Calculated properties

Crystal  Space group  Case  Functional  Volume per atom [A^3/atom]  experiment
Ca3Cu7MgZn  R-3m  R-3m order with 100% unlike pairs  PET-OMat-S (machine-learned potential)  17.3  -
AuBa2CoN  P4/mmm, tetragonal  -0.5% biaxial strain parallel to (001)  r2SCAN  23.2  -
CCr2Ga MAX phase  -  +2% uniaxial strain parallel to [0001]  r2SCAN  11.0  -
Cd3HgS4  R3m, rhombohedral  -  Stillinger-Weber (force field)  24.9  -
As2In3Sb  Imm2, orthorhombic  -  r2SCAN  30.6  -
antifluorite Rb2O  Fm-3m  at 1 GPa  SCAN  24.6  Rb2O (Fm-3m) at ambient pressure: volume 25.52 Å³/atom (diffraction)
CN5Zr6  C2/m, monoclinic  -1% uniaxial strain parallel to [010]  SevenNet-0 (machine-learned potential)  12.4  -
AgCu3Pb2Te6  P1, triclinic  +1.5% uniaxial strain parallel to [001]  PBEsol  30.1  -